r2SCAN+rVV10 run on KBaIr₄Sb₄ (space group #65) finished: volume = 24.5 A^3/atom
r2SCAN+rVV10 run on Cd₂SnSe₄ (space group #82) finished: volume = 28.2 A^3/atom
r2SCAN+rVV10 run on MoSe (space group #176) finished: volume = 22.8 A^3/atom
DFT-r2SCAN run on melilite-type La₂Be₂GeO₇ finished: volume = 12.2 A^3/atom [experiment: volume 12.26 Å³/atom (diffraction)]
r2SCAN+rVV10 run on Li2SO4 (space group I4/m) finished: volume = 14.1 A^3/atom [experiment: Li2SO4 (P21/c): volume 11.70 Å³/atom (diffraction)]
DFT-r2SCAN run on Ti₄WSb (space group #65) finished: volume = 17.1 A^3/atom
r2SCAN+rVV10 run on CdInGaTe4 (space group I-4) finished: volume = 33.3 A^3/atom
DFT-HSE06 run on Pd₃CdTl₂ (space group #191) finished: volume = 21.5 A^3/atom
r2SCAN+rVV10 run on K₂SnGeSb₂ (space group #160) finished: volume = 33.8 A^3/atom
DFT-r2SCAN run on TbTl₇ (space group #123) finished: volume = 28.4 A^3/atom
HSE06+D3 run on C2H (space group R-3m) finished: volume = 6.0 A^3/atom
DFT-r2SCAN run on ScGaC (space group #63) finished: volume = 13.8 A^3/atom
DFT-r2SCAN run on Tl₃ScCl₆ (space group #225) finished: volume = 32.5 A^3/atom
r2SCANh run on KPb₂SbTe₄ (space group #12) finished: volume = 35.8 A^3/atom
DFT-r2SCAN run on CaHgCl₄ (space group #14) finished: volume = 28.3 A^3/atom
DFT-PBEsol run on ZrTi4C2N3 (space group R-3m) finished: volume = 10.1 A^3/atom